Simulation summary

Calculations on Mg3GeO in Pm-3m with DFT-PBEsol yield a cell volume per atom of 14.9 Å³/atom.
With DFT (r2SCAN), we obtain for Zn2AsN3 in Cmc21 a cell volume per atom of 11.5 Å³/atom.
Calculations on Cd2HgSe3 in Cc with hybrid DFT (HSE06) yield a cell volume per atom of 29.2 Å³/atom.
Calculations on wurtzite ZnO in P6$_3$mc, hexagonal (-1% uniaxial strain parallel to [11$\bar{2}$0]) with DFT (r2SCAN) yield a cell volume per atom of 11.8 Å³/atom. Experimentally, unstrained ZnO (P63mc) has a volume of 11.90 Å³/atom (293 K, diffraction).
With r2SCAN+SOC, we obtain for Cu$_2$Hg$_2$Sc$_2$TeS$_5$ in P1, triclinic a cell volume per atom of 23.8 Å³/atom.
Calculations on BaSrSi in Pnma with DFT (LDA) yield a cell volume per atom of 33.4 Å³/atom.
Calculations on LaCuS$_2$ in P3m1, trigonal with optB88-vdW yield a cell volume per atom of 23.1 Å³/atom. In the lab, LaCuS2 (P21/c) shows a volume of 20.70 Å³/atom (diffraction).
With DFT (r2SCAN), we obtain for Sr$_2$AlNbO$_6$ in P4/mmm, tetragonal a cell volume per atom of 12.0 Å³/atom.